formula & space group & experiment & theory & bulk modulus K [GPa] \\
\hline
tetragonal NbP & I4$_{1}$md & bulk modulus 207 GPa (synchrotron XRD in a diamond anvil cell) & PBEsol & 202 \\